{"compound": "Co1 Fe12 Pt3", "space_group": "#123", "method": "TM", "remark": "doubtful: it includes the strain energy of another functional's geometry", "formation energy per atom [eV atom⁻¹]": -0.07}
{"compound": "KCdCO3F", "space_group": "P-6m2", "method": "GW (G0W0 from PBE)", "computed VBM–CBM gap [eV]": 4.14, "expt.": "optical gap = 5.46 eV (powder, UV-vis diffuse reflectance)"}